Calculated properties

formula & symmetry & case & theory & remark & result & expt. \\
\hline
Bi4AsTe4I & C2/m & +3% biaxial strain in the (100) plane & PBE+D3(BJ) & - & volume 33.7 Å3/atom & - \\
SnCu₂Ag & No. 166 & under 4.5 GPa pressure & r²SCAN & - & density of states within about 0.2 eV of the Fermi energy 0.212 states/eV per atom & - \\
CuBiSrS₃ & No. 63 & - & PBE+D3(BJ) & doubtful & average electron effective mass 0.33 m_e & - \\
Cs2AgBiI6 & P4/mmm & - & PBEsol & - & heat of formation -0.99 eV/atom & - \\
InAl2As3 & P3m1 & - & MACE-MPA-0 (machine-learned potential) & - & volume 25.2 Å3/atom & - \\
Si5C3Ge2 & R3m & - & PBE & - & density of states within about 0.2 eV of the Fermi energy 0.224 states/eV per atom & - \\
TiCl2 & P-3m1 & - & optB88-vdW & doubtful & magnetization M 0.07 μ_B/atom & - \\
GaAlSbBi & No. 156 & - & PBE & without LO-TO splitting & highest-frequency Γ mode without LO–TO splitting 299 cm⁻¹ & - \\
AlYLa₂O₆ & No. 148 & - & PBEsol & - & direction-averaged hole mass mh (harmonic mean) 1.394 m_e & - \\
Hg₂SeTe & No. 160 & -1% axial strain in the [0001] direction & PBE+D3 & - & calculated bandgap energy 0.00 eV & - \\
Al₂CTe & No. 160 & +1.5% shear deformation between [1-100] and [0001] & HSE06 & - & calculated bandgap energy 0.41 eV & - \\
Al₃GaO₆ & No. 146 & +1.5% equibiaxial strain in (0001) & LDA & - & energy relative to the unstrained structure 6.638 meV per atom; average in-plane normal stress (+ tensile, − compressive) 8.120 GPa & - \\
GaGdO₃ & No. 167 & - & HSE06 & - & magnetization M 1.40 μ_B/atom & - \\
Fe2CoNiB4 & Pm & +3.6% shear strain between [100] and [010] & PBEsol & - & magnetization M 0.14 μ_B/atom & - \\
ScZn5 & P6/mmm & - & MACE-MPA-0 (machine-learned potential) & without LO-TO splitting & highest-frequency Γ mode without LO–TO splitting 266 cm⁻¹ & - \\
rock-salt SiC & No. 225 & - & rSCAN & - & density of states within about 0.2 eV of the Fermi energy 0.136 states/eV per atom & - \\
AgCuSn2 & Pmma & - & SevenNet-l3i5 (machine-learned potential) & - & heat of formation 0.02 eV/atom & - \\
fluorite-type CoSi₂ & No. 225 & - & PBEsol & without LO-TO splitting & highest-frequency Γ mode without LO–TO splitting 345 cm⁻¹ & - \\
rock-salt PbSe & No. 225 & - & PBE & - & volume 30.4 Å3/atom & volume 28.45 Å³/atom (120 K, diffraction) \\
GaInS₂ & - & freestanding sheet & r²SCAN+D4 & - & calculated bandgap energy 2.44 eV & - \\
InAuI₄ & No. 12 & under 3 GPa pressure & PBE+D3(BJ) & - & maximum first-shell bond length around iodine 3.020 Å; relative change in volume ΔV/V0 -10.84 % & - \\
NiTb₃Si₂ & No. 62 & - & PBE & - & heat of formation -0.73 eV/atom & - \\
NbLiSe₃ & No. 167 & - & PBEsol & - & volume 22.0 Å3/atom & - \\
rock-salt SrS & Fm-3m & +3% uniaxial strain along [001] & PBEsol+D3(BJ) & - & frequency of the lowest Γ-point optical mode (negative values denote imaginary frequencies) 154.3 cm⁻¹ & - \\